Calculated properties

trigonal HfZrSn$_2$S$_8$ [P3m1] (+1.6% isotropic strain within the (0001) plane) was studied in PBE+D3(BJ), where its cell length a equals 3.702 Å, its c-axis lattice parameter equals 23.07 Å, its density equals 4.632 g/cm^3, its average nearest-neighbor distance equals 2.578 Å, its shortest bond length from Hf to its first coordination sphere equals 2.558 Å and its maximum first-shell Hf–neighbour separation r$_{max}$ equals 2.558 Å. Within WC, trigonal Mo$_2$Rh$_3$ [P-3m1] (at 5 GPa) is found to have a density of states N(E) averaged over approximately E$_F$ ± 0.2 eV of 1.285 states/eV per atom. WMoSTe3 [P3m1] was studied in rev-vdW-DF2, where its ΔE$_f$ equals -0.3 eV per atom. Within PET-MAD-S 1.6 (machine-learned potential), trigonal InGaNAs [P3m1] (+3% strain applied along the [0001] axis) is found to have an E(ε) − E(0) of 8.200 meV per atom and a σ (uniaxial, tension positive) of 4.596 GPa. alpha-nickel monosulfide (+2.4% isotropic strain within the (11-20) plane) was studied in LDA, where its wavenumber of the lowest-lying optical phonon at the Brillouin zone centre (negative if imaginary) equals 63.51 cm⁻¹. When LiNbO3 (R3c) at ambient pressure is measured, the band gap is 4.09 eV (UV absorption edge). Within HSE03, paraelectric LiNbO3 [R-3c] (at 6 GPa) is found to have a theoretical E$_g$ of 3.6 eV. Within rev-vdW-DF2, orthorhombic MnNbS$_4$ [Amm2] (+1.6% isotropic strain within the (100) plane) is found to have a cell length a of 11.65 Å, a cell length b of 3.345 Å, a c-axis lattice parameter of 5.678 Å, a density of 4.143 g/cm^3, an average nearest-neighbor distance of 2.395 Å and a shortest bond length from Nb to its first coordination sphere of 2.467 Å. monoclinic Si$_4$GeCSn$_2$ [Cm] was studied in GGA-PBEsol, where its density of states N(E) averaged over approximately E$_F$ ± 0.2 eV equals 0.122 states/eV per atom.